Simulation summary

With r2SCAN+rVV10, we obtain for rock-salt tin arsenide a volume of 24 Å³ per atom.

With PET-OMat-S (machine-learned potential), we obtain for orthorhombic CoPdB (space group No. 46) a volume of 10 Å³ per atom.

Calculations on trigonal YLuO<sub>3</sub> (space group No. 156) (P3m1 order with 33% unlike pairs) with HSEsol yield a calculated band gap of 5.5 eV.

With PBEsol, we obtain for rhombohedral ScCdInO<sub>4</sub> (space group No. 160) a lowest optical phonon at the zone centre (negative if imaginary) of 56.29 cm⁻¹.

Calculations on orthorhombic Rb<sub>2</sub>SnBr<sub>3</sub>I<sub>3</sub> (space group No. 42) with PET-MAD-S 1.6 (machine-learned potential) yield a volume of 39 Å³ per atom.

Calculations on monoclinic rhodium silicide (RhSi) (space group No. 14) (-3.6% uniaxial strain along [001]) with TPSS (remark: doubtful: the average over energy may be far from the value at the Fermi level itself, and can even change the other way) yield a density of states within about 0.2 eV of the Fermi level of 0.080 states/eV per atom.

With PBEsol, we obtain for monoclinic Sc<sub>2</sub>Y<sub>2</sub>Al<sub>3</sub>N<sub>7</sub> (space group No. 8) a hole mass (harmonic mean over directions) of 0.467 m_e.

With PBE+D3(BJ), we obtain for rhombohedral BiSbTe<sub>3</sub> (space group No. 160) a formation energy of -0.2 eV per atom.

With PBEsol, we obtain for trigonal Al<sub>6</sub>N<sub>5</sub>P (space group No. 156) a density of states within about 0.4 eV of the Fermi level of 0.078 states/eV per atom.

With LDA, we obtain for trigonal HfZr<sub>2</sub>CN<sub>2</sub> (space group No. 156) (at 2 GPa) a calculated band gap of 0.0 eV.

With PBEsol, we obtain for V3Al (space group Pm-3n) a density of states within about 0.2 eV of the Fermi level of 1.937 states/eV per atom.

Calculations on tetragonal CoPtCu<sub>2</sub> (space group No. 99) with EAM (force field) yield a volume of 12 Å³ per atom.

With SevenNet-l3i5 (machine-learned potential), we obtain for MgCd2ZnS4 (space group P3m1) a formation energy of -0.9 eV per atom.

With PBEsol, we obtain for CPb3 (space group P-4m2) a volume of 27 Å³ per atom.

Calculations on tetragonal Cs<sub>2</sub>AuAlI<sub>6</sub> (space group No. 123) with PET-OMAD-S (machine-learned potential) yield a bulk modulus of 24 GPa.

Calculations on a two-dimensional structure of ordered CdS<sub>0.5</sub>Se<sub>0.5</sub> with PET-OMat-S (machine-learned potential) yield a formation energy of -0.4 eV per atom.

With PBEsol, we obtain for rhombohedral ordered PdSe<sub>0.75</sub>S<sub>1.25</sub> (space group No. 146) (+3% biaxial strain in the (10-10) plane, other dimensions held) a calculated band gap of 0.0 eV.

In the lab, unstrained CeSb (Fm-3m) shows a band gap of 0 eV (a metal, no gap). With PBE, we obtain for B1 cerium antimonide (+2% biaxial strain in the (001) plane) a calculated band gap of 0.0 eV.

Measurements on unstrained GaN (P63mc) find a volume of 11.52 Å³/atom (diffraction). With PBE, we obtain for rock-salt GaN (space group Fm-3m) (-0.8% uniaxial strain along [111]) a volume of 10 Å³ per atom.

With HSE06, we obtain for In4Se3S (space group P3m1) a calculated band gap of 1.3 eV.

Experiment gives unstrained ZrN (Fm-3m) a volume of 11.99 Å³/atom (diffraction). With PBE, we obtain for cubic zirconium nitride (-1.5% biaxial strain in the (001) plane) a volume of 12 Å³ per atom.

When unstrained HfRu (Pm-3m) is measured, the volume is 16.90 Å³/atom (diffraction). With MACE-MPA-0 (machine-learned potential), we obtain for B2 HfRu (space group No. 221) (-2% biaxial strain in the (110) plane) a volume of 17 Å³ per atom.

With MACE-MPA-0 (machine-learned potential), we obtain for monoclinic ordered Cd<sub>0.75</sub>Hg<sub>0.25</sub>O (space group No. 12) a volume of 14 Å³ per atom.

In experiments on TiO2 (P21/c) at ambient pressure, the volume is 8.68 Å³/atom (diffraction). With PBEsol, we obtain for baddeleyite titanium dioxide (at 16 GPa) a volume of 9 Å³ per atom.

With PBE, we obtain for trigonal Ga<sub>3</sub>PAs<sub>2</sub> (space group No. 156) (+1.5% biaxial strain in the (0001) plane, other dimensions held) a mean distance to the nearest neighbour of 2.456 Å, a shortest distance from Ga to its first shell of neighbours of 2.398 Å and a longest distance from Ga to its first shell of neighbours of 2.498 Å.

Experimentally, PbSnO3 (Fd-3m) has a band gap of 2.8 eV (powder, UV-vis diffuse reflectance). Calculations on orthorhombic lead metastannate (PbSnO<sub>3</sub>) (space group No. 38) with PBE yield a calculated smallest direct gap of 1.825 eV.

Calculations on trigonal Ge<sub>2</sub>Ga<sub>2</sub>Te<sub>5</sub> (space group No. 164) with rVV10 yield a volume of 29 Å³ per atom.

Measurements on Li8PbO6 (R-3) find a volume of 9.24 Å³/atom (diffraction). Calculations on Li8PbO6 (space group R-3) with PBE+U yield a volume of 10 Å³ per atom.

Calculations on trigonal Al<sub>3</sub>B<sub>5</sub>N<sub>8</sub> (space group No. 156) with PBE+D4 yield a density of states within about 0.4 eV of the Fermi level of 0.169 states/eV per atom.

Calculations on orthorhombic GeS (space group Pnma) (-1.5% biaxial strain in the (100) plane) with rev-vdW-DF2 yield a longest distance from S to its first shell of neighbours of 2.465 Å and a strain normal to the (100) plane of 0.510 %.

In experiments on unstrained BaCu3O4 (Cmmm), the volume is 14.80 Å³/atom (diffraction). With LDA, we obtain for orthorhombic BaCu<sub>3</sub>O<sub>4</sub> (space group No. 65) (+3% biaxial strain in the (001) plane) a volume of 15 Å³ per atom.

Calculations on trigonal AuCuSn<sub>2</sub> (space group No. 164) (+1.6% biaxial strain in the (0001) plane) with LDA yield a volume of 20 Å³ per atom.